DFT results

| formula | symmetry | case | functional | theoretical direct gap E_g,dir [eV] | experiment |
|---|---|---|---|---|---|
| orthorhombic YIn2N3 | #71 | (010) slab, 9.7 Å thin film | DFT-PBE | 0.352 | - |
| orthorhombic tantalum(V) oxide | #65 | (010) slab, 13.0 Å thin film | HSE06@PBE | 3.872 | bulk Ta2O5 (Amm2): band gap = 4.0 eV (powder, diffuse reflectance) |